Task: estimate the GW (G0W0@PBE) result for GaBNP (P3m1) (+3.6% equibiaxial strain in (0001), other strain components zero).
Answer: calculated energy band gap 1.23 eV

Task: estimate the PBEsol result for Sc2AlN3 (Immm).
Answer: calculated energy band gap 0.41 eV

Task: estimate the GW (G0W0@PBE) result for ZnTe (F-43m) (+3% equibiaxial strain in (001), other strain components zero).
Answer: calculated energy band gap 1.86 eV
Experiment gives unstrained ZnTe (F-43m) a band gap of 2.26 eV.

Q: What does PBE+rVV10L give for BN (P63/mmc)?
A: The calculated energy band gap is 1.49 eV.
As measured, BN (hexagonal, P63/mmc) has a band gap of 5.97 eV (bulk).